(010)-oriented MoAlB MAB phase surface by DFT-r2SCAN => adsorption energy of H2O by r2SCAN -0.78 eV, adsorption energy of NH3 by r2SCAN -1.16 eV, adsorption energy of H2O less that of NH3 by r2SCAN 0.376 eV
Bi1 K1 O2 (space group No. 15) by DFT-HSE06 => calculated least direct gap 2.87 eV, calculated band gap with spin-orbit coupling 2.83 eV, density 5.90 g/cm³, energy above competing phases -37 meV/atom
Mg4 S1 Te3 (space group No. 25) by derived from HSE06, and from the study of doping limits (r2SCAN+rVV10, against HSE06's band edges) => span between the two doping limits 2.99 eV
Ca2 Si3 Zn6 (space group No. 189), interstitial N atom by DFT-r2SCAN => binding energy of one added N atom -0.28 eV, volume that one added N atom takes up 13.2 Å³, change of the cell's net moment with one N atom added 0.00 μB
M'-fergusonite ErTaO$_{4}$ by DFT-r2SCAN => volume 12.0 Å³ per atom [lab value: volume = 12.17 Å³/atom (diffraction)]
Ni1 O6 Sr2 U1 (space group No. 14) by HSEsol (remark: the magnetic order is undecided) => net magnetic moment 0.00 μB per atom
(130)-oriented Bi1 Mg2 O6 V1 surface (space group No. 63) by HSE06, as a correction to r2SCAN => electron affinity by HSE06 2.61 eV, ionisation energy by HSE06 7.35 eV
Ru1 Sc2 (space group No. 139) by DFT-r2SCAN => formation energy -0.51 eV per atom
K2 Mn1 S2 (space group No. 72) by r2SCAN+rVV10 => density 2.51 g/cm³, energy above competing phases -39 meV/atom, cohesive energy 3.64 eV/atom
Ga2 O6 Sr3 (space group No. 167) by HSEsol => net magnetic moment 0.00 μB per atom
Ba4 Li1 O12 Sb3 (space group No. 229) by DFT-r2SCAN => formation energy -2.38 eV per atom
FeB-type YPt by DFT-r2SCAN => net magnetic moment 0.00 μB per atom
Cd2 Pd1 Y1 (space group No. 63) by DFT-r2SCAN => calculated band gap 0.00 eV
Ce1 Co1 Ga1 (space group No. 12) by DFT-r2SCAN => shear modulus 48 GPa, Young's modulus 122 GPa
Ag2 Hg1 Mg3 (space group No. 164) by r2SCAN+rVV10 (remark: 68% if the elements aren't told apart) => share of the equilibrium shape on its main form of face 38 %
(31$\bar{1}$)-oriented Fe3 Pd4 surface (space group No. 12) by RPBE => adsorption energy of O by RPBE 0.105 eV
(010)-oriented Cd3 S2 Te1 surface (space group No. 43) by DFT-r2SCAN => ionization potential 5.95 eV
Tl24Zn7GeCl40 (space group I-4m2), (110) surface by DFT-r2SCAN (remark: perhaps lowered by a distortion) => surface energy 0.15 J/m²
K2NiF4-type Ca$_{2}$SiO$_{4}$, O interstitial by r2SCAN, against HSE06's band edges => defect's donor level, below the conduction-band bottom 5.39 eV, defect's acceptor level, above the valence-band top 3.05 eV, defect's deepest level, from the nearer band edge 3.05 eV
V$_{2}$AlC MAX phase, isolated Cl impurity by DFT-r2SCAN => heat of solution of Cl on C's site 2.10 eV, heat of solution of Cl on C's site at saturation 4.56 eV, change of volume by one atom of Cl on C's site 8.6 Å³
(13$\bar{3}$)-oriented Al2 In1 Sb3 surface (space group No. 9) by DFT-r2SCAN => surface energy 0.58 J/m²
Ra1 S1 Se2 (space group No. 113) by DFT-HSE06 => calculated band gap 1.96 eV
MnCo2Ga8 (space group Cmmm) by DFT-r2SCAN => elongation of the equilibrium shape 1.13, flatness of the equilibrium shape 1.013, share of the equilibrium shape on its main form of face 23 %, mean surface energy of the equilibrium shape 1.16 J/m², formation energy of a 5 nm particle 0.000 eV per atom, sphericity of the equilibrium shape 0.95
Ba3 In2 O6 (space group No. 139) by a calculation of effective masses (r2SCAN on HSE06's structure, without spin-orbit coupling) => density-of-states mass of the electrons 0.41 mₑ, density-of-states mass of the holes 2.27 mₑ, mean hole mass 1.01 mₑ, electrons' least distance to the next band, among the states near their edge 1.55 eV, electron mass in the lightest direction 0.31 mₑ, electron mass in the heaviest direction 0.87 mₑ